r²SCAN+rVV10 gives C26H31NO4 (space group No. 1) a field gradient Vzz (N) of -10.7 ×10²¹ V/m², a field gradient's asymmetry (N) of 0.02, a quadrupole coupling size (N) of 5.29 MHz and a highest NQR line (N) of 3.99 MHz.
r²SCAN predicts that CaRh2GeSi (space group No. 129) has a field gradient Vzz (Ca) of 1.24 ×10²¹ V/m², a field gradient's asymmetry (Ca) of 0.00, a quadrupole coupling size (Ca) of 1.23 MHz, a highest NQR line (Ca) of 0.263 MHz, a field gradient Vzz (Ge) of -6.87 ×10²¹ V/m² and a field gradient's asymmetry (Ge) of 0.00.
r²SCAN predicts that spinel Lu2MnS4 has a band centre from the valence band top (filled shells, S 3p) of -2.27 eV.
r²SCAN gives La2LuS3 (space group No. 164) an electrons per atom (filled shells, S 3p) of 4.5 and a band centre from the Fermi level (filled shells, S 3p) of -5.02 eV.
r²SCAN shifted to the HSE06 gap gives BaWO4 (space group No. 11) a refractive index at 589 nm (perpendicular to the bc plane) of 2.03, a refractive index at 589 nm (along c) of 2.16 and a refractive index at 589 nm (along b) of 2.20. As measured, BaWO4 (tetragonal, I41/a) has a refractive index of 1.8405 (single crystal, at 589 nm, along c, 298 K) and a refractive index of 1.8426 (single crystal, at 589 nm, in the basal plane, 298 K).
r²SCAN predicts that CsPuBS4 (space group No. 2) has an electron mass (at 2° from a) of 19 m_e and an electron mass (at 3° from the normal to the ac plane) of 33 m_e.
r²SCAN gives Ca2Cu3Ga6 (space group No. 189) a bulk modulus of 74 GPa.
r²SCAN predicts that SrInGe (space group No. 12) has a shear modulus of 23.9 GPa, a Young's modulus of 60.7 GPa, a Poisson ratio of 0.27, a density of 5.60 g/cm³, a hydrostatic bulk modulus of 43.0 GPa and a universal anisotropy index of 0.71.
r²SCAN predicts that In3Sn (space group I4/mmm) has an electrons per atom (filled shells, In 5s) of 1.4, a band centre from the Fermi level (filled shells, In 5s) of -4.42 eV, an electrons per atom (filled shells, In 5p) of 1.7, a band centre from the Fermi level (filled shells, In 5p) of -3.83 eV, an electrons per atom (filled shells, Sn 5s) of 1.6 and a band centre from the Fermi level (filled shells, Sn 5s) of -6.45 eV.
r²SCAN gives BaNiC2 (space group No. 38) an electron density of states mass of 3.8 m_e, an effective density of conduction states at 300 K of 1.9e+20 per cm³, a distance to the next conduction band of 1.37 eV, a hole mass of 1.7 m_e, a hole density of states mass of 3.4 m_e and an effective density of valence states at 300 K of 1.5e+20 per cm³.
r²SCAN+U gives MgCoFe2Ti3(PO4)6 (space group No. 1) an electrons per atom (filled shells, P 3p) of 1.0, a band centre from the valence band top (filled shells, P 3p) of -7.74 eV, an electrons per atom (filled shells, O 2p) of 5.1 and a band centre from the valence band top (filled shells, O 2p) of -5.52 eV.
r²SCAN predicts that Zr4C3 (space group No. 12) has an electrons per atom (filled shells, Zr 4d) of 2.8, an electrons per atom (filled shells, C 2p) of 3.3 and a band centre from the Fermi level (filled shells, C 2p) of -3.03 eV.
r²SCAN gives YCoRuB2 (space group No. 119) a resistivity times mean free path along worst axis of 54.5 ×10⁻¹⁶ Ω m².
r²SCAN+U+rVV10 predicts that KAg2MoBr8 (space group No. 2) has a mean Bader charge (K) of 0.87 e, a mean Bader charge (Ag) of 0.61 e, a mean Bader charge (Mo) of 1.57 e and a mean Bader charge (Br) of -0.46 e.
r²SCAN gives TiWN2 (space group P4/mmm) a permittivity at 633 nm (ε1) of -25 and a permittivity at 633 nm (ε2) of 7.4.
r²SCAN+U gives K2NaCeCl6 (space group P21/c) a site moments (Ce) of 0.99 μB.
HSE predicts that Ag2Hg7P8Br6 (space group No. 12) has a calculated least direct gap of 1.64 eV, a calculated band gap with spin-orbit coupling of 1.54 eV and a calculated least direct gap with spin-orbit coupling of 1.63 eV.
r²SCAN gives BiO2 (space group No. 87) a calculated band gap with spin-orbit coupling of 0.00 eV. In experiments on BiO2 (C2/c), the optical gap is 2.0 eV (at an unstated temperature).
r²SCAN shifted to the HSE06 gap predicts that Na6CuF8 (space group I4/mmm) has a refractive index at 589 nm (across c) of 1.34 and a refractive index at 589 nm (along c) of 1.33.
r²SCAN gives Ag3Zr2F14 (space group No. 2) a largest spin moment within a sphere of 0.61 μB.
r²SCAN predicts that Pt4SeS3 (space group P-4m2) has an electron mass (in the ab plane) of 1.0 m_e and an electron mass (along c) of 0.86 m_e.
r²SCAN+U+rVV10 gives CoHPO3·H2O (space group Pca21) a magnetic moment of 0.00 μB/atom.
r²SCAN+U shifted to the HSE06 gap predicts that MgMnO3 ilmenite has an onset of direct absorption at 1 per μm of 3.96 eV, a calculated onset above band gap of 0.08 eV, an onset of direct absorption at 10 per μm of 4.03 eV, a direct absorption at 589 nm of 0.00 per μm and an efficiency of an ideal solar cell 0.5 μm thick by direct absorption of 0.0 %.
r²SCAN gives Cs3MnH5 (space group No. 140) a hole mass (in the ab plane) of 0.94 m_e and a hole mass (along c) of 0.81 m_e.
r²SCAN+rVV10 predicts that Rb2KAlP2 (space group No. 72) has a field gradient Vzz (Rb) of -6.25 ×10²¹ V/m², a field gradient's asymmetry (Rb) of 0.84, a quadrupole coupling size (Rb) of 20.2 MHz, a highest NQR line (Rb) of 11.2 MHz, a field gradient Vzz (K) of -4.64 ×10²¹ V/m² and a field gradient's asymmetry (K) of 0.23.
r²SCAN+rVV10 shifted to the HSE06 gap predicts that C11H14ClNOS (space group P21) has a refractive index at long wavelengths of 1.79, an electronic permittivity of 3.21, a refractive index at 589 nm of 1.86, a birefringence at long wavelengths of 0.410, a birefringence at 589 nm of 0.524 and a Abbe number of 13.
r²SCAN gives ordered Ba0.5Sr0.5PdAs2 (space group No. 38) a volume of 22.9 Å³/atom.
r²SCAN gives 121Sb Mössbauer spectroscopy of Ba2SrSbO6 (space group No. 225) an isomer shift against InSb (Sb) of 8.47 mm/s and a quadrupole coupling (Sb) of 0.00 mm/s.
r²SCAN gives CaRh (space group No. 63) a nearest neighbours (Rh–Rh) of 2.61 Å and a nearest neighbours (Ca–Rh) of 2.90 Å.
r²SCAN predicts that VWFe2 (space group No. 123) has an interband ε2 (0.5 eV) of 73, an interband ε2 (0.75 eV) of 58, an interband ε2 (1 eV) of 48, an interband ε2 (1.25 eV) of 38, an interband ε2 (1.5 eV) of 35 and an interband ε2 (2 eV) of 19.
r²SCAN+rVV10 predicts that Na3TbAc2S6 (space group C2/m) has a nearest neighbours (Tb–S) of 2.78 Å, a nearest neighbours (Na–S) of 2.85 Å and a nearest neighbours (Ac–S) of 2.94 Å.
r²SCAN+rVV10 predicts that Y5Te6 (space group C2/m) has an absorption of a small sphere in water (400 to 700 nm) of 7.7 μm²/μm³ and an absorption of a small sphere in water (700 to 1350 nm) of 24 μm²/μm³.